DFT results

- Ga5Sb3Te3 [Pmm2]: HSE06 enthalpy of formation -0.32 eV atom⁻¹
- ZrSiC2 [#186]: PBEsol enthalpy of formation 0.02 eV atom⁻¹
- YTaAl4 [#216]: SCAN enthalpy of formation -0.32 eV atom⁻¹
- HfTiN2O [I4mm]: r2SCAN enthalpy of formation -2.28 eV atom⁻¹
- B7N5P2 [#119]: LDA (remark: doubtful: it includes the strain energy of another functional's geometry) enthalpy of formation -0.85 eV atom⁻¹
- RbKCd2Cl4Br2 [#139]: LDA enthalpy of formation -1.55 eV atom⁻¹
- Ni2In3 [#164]: r2SCAN+rVV10 enthalpy of formation -0.23 eV atom⁻¹; vs measured: formation enthalpy -103.6 kJ/mol (298.15 K, experimental value quoted from Schmid)
- Tl4SbBi3 [#215]: rSCAN enthalpy of formation 0.14 eV atom⁻¹
- Mg2ZnAsClI2 [#6]: PBEsol enthalpy of formation -0.92 eV atom⁻¹
- Al8As3N5 [#119]: PET-OMat-S (machine-learned potential) enthalpy of formation -0.68 eV atom⁻¹
- Sr3Hf2TiPt6 [#65]: PET-OMat-S (machine-learned potential) enthalpy of formation -0.88 eV atom⁻¹
- Sr4Br7Cl [Pm]: PBEsol enthalpy of formation -2.32 eV atom⁻¹